DFT results

orthorhombic NiAgSn8 (space group No. 21); r²SCAN; cell volume per atom 24.3 Å³/atom
anatase TiO2, +1.5% uniaxial deformation along [110]; Buckingham (force field); cell volume per atom 11.4 Å³/atom; vs experimental value: unstrained TiO2 (I41/amd): volume = 11.36 Å³/atom (diffraction)
AlIn3P2AsSb (space group P1), +1% uniaxial strain along [010]; PBEsol; cell volume per atom 26.8 Å³/atom
trigonal MgMoTeO6 (space group No. 149); HSE06; cell volume per atom 11.9 Å³/atom; vs experimental value: MgMoTeO6 (P21212): volume = 13.12 Å³/atom (296 K, diffraction)
monoclinic InGa3P4 (space group No. 6); HSE06; cell volume per atom 21.7 Å³/atom
LaBi2O4Br (space group P4/mmm), +0.8% uniaxial strain along [100]; vdW-DF3-opt1; cell volume per atom 18.3 Å³/atom
tetragonal AgCu2AuSn2 (space group No. 107); r²SCAN; cell volume per atom 18.2 Å³/atom
tetragonal Sn5C4Ge (space group No. 119); r²SCAN; cell volume per atom 18.2 Å³/atom